When B2 RbF is calculated with r2SCAN, the volume per atom is 19.2 Å^3/atom. As measured, RbF (Fm-3m) has a volume of 22.43 Å³/atom (diffraction).
We ran r2SCAN on Y₄C₂TeSe (P6̄m2, no. 187) and found that its volume per atom is 21.4 Å^3/atom.
When Y₂Pd₄InSn (P3̄m1, no. 164) is calculated with r2SCAN, the volume per atom is 20.2 Å^3/atom.
We ran r2SCAN on La₅Pd₆In₁₁ (Cmmm, no. 65) and found that its volume per atom is 23.6 Å^3/atom.
We ran r²SCAN+rVV10 on C₂H₆N₈O₃ (P1̄, no. 2) and found that its volume per atom is 9.3 Å^3/atom. Experimentally, it has a volume of 9.79 Å³/atom (173 K, diffraction).
We ran r2SCAN on Sc₅RhPd₄ (P4/mmm, no. 123) and found that its volume per atom is 17.6 Å^3/atom.
We ran r2SCAN on Rb4K2Be2O5 (C2/m) and found that its volume per atom is 18.5 Å^3/atom.
When PuO(CO₃) (P6₃/mmc, no. 194) is calculated with r2SCAN, the volume per atom is 14.9 Å^3/atom.
We ran r2SCAN on Ca₂Pd₆Si (R3̄m, no. 166) and found that its volume per atom is 17.5 Å^3/atom.
We ran r²SCAN+rVV10 on C30H22N2 (P-1) and found that its volume per atom is 9.2 Å^3/atom.
We ran r²SCAN+U on Ag₂Cu₂AsO₆ (C2/m, no. 12) and found that its volume per atom is 12.0 Å^3/atom.
When ZrAgInAl (Pmmm, no. 47) is calculated with r2SCAN, the volume per atom is 19.2 Å^3/atom.
We ran r²SCAN+rVV10 on RbAg₃Br₄ (I4̄2m, no. 121) and found that its volume per atom is 28.5 Å^3/atom.
We ran r2SCAN on CaNiSi (P213) and found that its volume per atom is 18.9 Å^3/atom.
When Li₆FeO₄ (P4₂/nmc, no. 137) is calculated with r²SCAN+U, the volume per atom is 9.0 Å^3/atom.
When Ag₅Sc₂Cl₁₂ (C2/m, no. 12) is calculated with r²SCAN+rVV10, the volume per atom is 23.4 Å^3/atom.
We ran r²SCAN+rVV10 on Rb3SbSe4 (I-43m) and found that its volume per atom is 34.7 Å^3/atom.
When K₂NaTlO₃ (P2₁/c, no. 14) is calculated with r2SCAN, the volume per atom is 18.7 Å^3/atom.
We ran r2SCAN on BaIr2Si2 (Fddd) and found that its volume per atom is 20.5 Å^3/atom.
We ran r2SCAN on TiTaPd2 (P4/mmm) and found that its volume per atom is 15.7 Å^3/atom.
We ran r²SCAN+U+rVV10 on C₁₂H₄₄Cl₂MnN₈O₁₀ (P1̄, no. 2) and found that its volume per atom is 8.6 Å^3/atom.
When Rb₃Y₂ScS₆ (C2/m, no. 12) is calculated with r²SCAN+rVV10, the volume per atom is 26.0 Å^3/atom.
When ScZrCoRu (F4̄3m, no. 216) is calculated with r2SCAN, the volume per atom is 16.4 Å^3/atom.
When BaLa2Au6 (P6/mmm) is calculated with r2SCAN, the volume per atom is 25.4 Å^3/atom.
When Ba₃PdAs₂ (Pnma, no. 62) is calculated with r²SCAN+rVV10, the volume per atom is 31.3 Å^3/atom.
When Ge₂SiO₆ (Ibam, no. 72) is calculated with r2SCAN, the volume per atom is 15.0 Å^3/atom.
When Y₄Ni₃Cu (Pmm2, no. 25) is calculated with r2SCAN, the volume per atom is 20.4 Å^3/atom.
When C₃H₃CuN₂ (P2₁/c, no. 14) is calculated with r²SCAN+rVV10, the volume per atom is 12.3 Å^3/atom. Experimentally, it has a volume of 11.40 Å³/atom (294 K, diffraction).
When Ba₂Sr₃Ag₂ (C2/m, no. 12) is calculated with r2SCAN, the volume per atom is 44.3 Å^3/atom.
We ran r²SCAN+rVV10 on KH2ICl8 (P-1) and found that its volume per atom is 26.0 Å^3/atom.
We ran r2SCAN on MgHgS2 (Cm) and found that its volume per atom is 24.2 Å^3/atom.
We ran r²SCAN+U on Ca2CoF7 (Pnma) and found that its volume per atom is 13.4 Å^3/atom.